Simulation summary

Task: estimate the r2SCAN meta-GGA result for InLuO3 [#73].
Answer: clamped-ion permittivity ε_∞ computed with the r2SCAN functional 4.05

Q: What does r2SCAN meta-GGA give for the (100) face of F4MgSr [#4]?
A: The ionization potential is 8.33 eV.

Q: What does r2SCAN+rVV10 give for CuCd4Se5 [I-4m2]?
A: The crystal density is 5.68 g cm⁻³, the energy above the convex hull of competing phases is 44 meV atom⁻¹, the crystal binding energy relative to isolated atoms is 2.87 eV/atom and the density of states at the Fermi level is 0.28 per eV per atom.

Task: estimate the HSE06 hybrid DFT result for MoO6Y3 [#148].
Answer: E_form -3.21 eV/atom

Q: What does r2SCAN meta-GGA give for foordite Nb2O6Sn?
A: The mean atomic volume is 13.0 A^3/atom.
In the lab, Nb2O6Sn (C2/c) shows a volume of 12.87 Å³/atom (diffraction).

Q: What does r2SCAN meta-GGA give for FInO [#70]?
A: The bulk modulus K is 159 GPa.

Task: estimate the r2SCAN meta-GGA result for Fe14InSn [P4/mmm].
Answer: mean atomic volume 13.0 A^3/atom

Task: estimate the HSE06 hybrid DFT result for Al2GeN4Zn [#31].
Answer: ω of the strongest Raman line (ω > 50 cm⁻¹, HSE06) 774 cm-1, HSE06 differential Raman cross section per unit volume of the most intense peak above 50 cm⁻¹ 35.0 10⁻⁹ per cm and steradian, sum of HSE06 scattering efficiencies of all Raman peaks above 50 cm⁻¹ excluding longitudinal optical phonons 165.5 10⁻⁹ per cm and steradian, HSE06 area fraction of the strongest peak in the Raman spectrum 21 % and ω_max(Γ) in HSE06 without LO-TO splitting 808 cm-1

Task: estimate the DFT-LDA result for Y3GaN2 [P63/mmc].
Answer: crystal density 5.88 g cm⁻³, energy above the convex hull of competing phases 82 meV atom⁻¹ and density of states at the Fermi level 0.37 per eV per atom

Task: estimate the PBEsol, at the ground state's structure result for LiO4SiY [#62].
Answer: estimated energy of the trivalent cerium 5d state below the bottom of the conduction band 0.45 eV

Q: What does r2SCAN meta-GGA give for hexagonal B2Ta?
A: The surface energy of the easiest face's energetically favored termination at the upper limit of the B chemical potential is 1.52 J/m2 and the work function of the most stable termination of the lowest-energy surface in the B-rich limit is 4.42 eV.

Q: What does HSE06+D3 give for ordered Hg0.5Cd0.5Te0.5S0.5 [#160]?
A: The calculated bandgap is 0.37 eV.

Q: What does HSE06 hybrid DFT give for AlCuSe4Zn2 [#121]?
A: The calculated minimum direct band gap is 2.30 eV and the calculated E_g (with SOC) is 2.23 eV.

Q: What does r2SCAN+rVV10 give for CaHIS [#186]?
A: The calculated bandgap is 4.07 eV.

Task: estimate the r2SCAN+rVV10, against HSE06's band edges result for interstitial hydrogen (H_i) in α-As4S4.
Answer: deepest defect energy level (above the VBM or below the CBM, whichever is closer) 0.99 eV, donor depth below E_c 0.99 eV, acceptor ionization energy 1.27 eV and formation energy of H_i⁺ at the VBM 0.53 eV

Task: estimate the r2SCAN meta-GGA result for Co3Ga2MnV2 [#224].
Answer: net magnetic moment μ 0.25 μ_B/atom